1. CuAt (F-43m): GGA-PBEsol mean atomic volume 29.2 Å³/atom
2. Sb<sub>2</sub>AsSe (C2/m): r²SCAN mean atomic volume 25.4 Å³/atom
3. SnPtTa<sub>6</sub> (Pm-3): MS-PBEl mean atomic volume 17.6 Å³/atom
4. WMoS<sub>4</sub> (P-6m2): r2SCAN+D3(BJ) mean atomic volume 17.9 Å³/atom
5. MoW<sub>5</sub> (P4/mmm): AM05 mean atomic volume 15.6 Å³/atom
6. Rh<sub>3</sub>NbTi<sub>2</sub> (P4/mmm): GGA-PBEsol mean atomic volume 14.7 Å³/atom
7. In2GaAlP4 (Cm): GFN1-xTB (tight binding) mean atomic volume 23.8 Å³/atom
8. CsBrF<sub>2</sub> (Pnnm), pressurized to 8 GPa: PET-MAD-S 1.6+D3(BJ) (machine-learned potential) mean atomic volume 19.5 Å³/atom
9. Cd<sub>2</sub>Mg<sub>2</sub>CsAs<sub>3</sub> (P4mm): GGA-PBEsol mean atomic volume 26.6 Å³/atom
10. Na2MgCl4 (Cmmm): r2SCAN+D4 mean atomic volume 23.7 Å³/atom
11. Au<sub>2</sub>RbCsO<sub>4</sub> (Amm2): AM05 mean atomic volume 24.0 Å³/atom
12. In<sub>2</sub>Sn<sub>5</sub>TiO<sub>2</sub> (I4/mmm): GGA-PBEsol mean atomic volume 22.3 Å³/atom
13. Hf2Nb3V3S12 (P1): HSE03 mean atomic volume 20.4 Å³/atom
14. Mg<sub>4</sub>SeTe<sub>3</sub> (Cmmm): LDA mean atomic volume 23.7 Å³/atom
15. Sc<sub>4</sub>Tb (Fmmm): GGA-PBEsol mean atomic volume 24.4 Å³/atom
16. Al<sub>6</sub>P<sub>5</sub>Sb (P3m1): MS-B86bl mean atomic volume 22.2 Å³/atom
17. Rb2NaAuO (P4/mmm): LDA mean atomic volume 26.0 Å³/atom
18. InTi<sub>3</sub> (I4/mmm): HISS mean atomic volume 17.8 Å³/atom
19. InSbS3 (Pmn21): PET-OMAD-S+D3(BJ) (machine-learned potential) mean atomic volume 22.1 Å³/atom
20. cubic ZnS, ε_[001] = +1%, uniaxial: GGA-PBEsol mean atomic volume 19.3 Å³/atom [measured: unstrained ZnS (F-43m): volume = 19.78 Å³/atom (diffraction)]
21. In<sub>2</sub>O (P6<sub>3</sub>mc): r2SCAN+rVV10 mean atomic volume 19.4 Å³/atom
22. Sr4BaS5 (I4/mmm): GGA-PBEsol mean atomic volume 27.7 Å³/atom
23. Zn<sub>2</sub>HgMgS<sub>4</sub> (P3m1): GGA-PBEsol mean atomic volume 21.5 Å³/atom
24. CdZn2SeTe2 (P2): SCAN+rVV10 mean atomic volume 25.2 Å³/atom
25. CuY<sub>2</sub>Lu (P4/mmm): SCAN mean atomic volume 25.7 Å³/atom
26. chalcopyrite MgGeP<sub>2</sub>: r2SCAN+D3(BJ)-ATM mean atomic volume 21.8 Å³/atom
27. Sc<sub>2</sub>SiGeTe<sub>6</sub> (R3): MACE-MPA-0+D3(BJ) (machine-learned potential) mean atomic volume 28.7 Å³/atom
28. Sc8Zr2ZnHg (I4/mmm): HSE mean atomic volume 23.4 Å³/atom
29. TlScLi<sub>2</sub>S<sub>2</sub>Se<sub>2</sub> (P1): HSE mean atomic volume 25.0 Å³/atom
30. NaSrInF6 (P312), at 7.5 GPa: GGA-PBEsol mean atomic volume 14.1 Å³/atom
31. Mg2AuAs (Fm-3m): r²SCAN mean atomic volume 18.5 Å³/atom
32. Ag<sub>4</sub>PdCa (F-43m): PET-OMAD-S (machine-learned potential) mean atomic volume 18.5 Å³/atom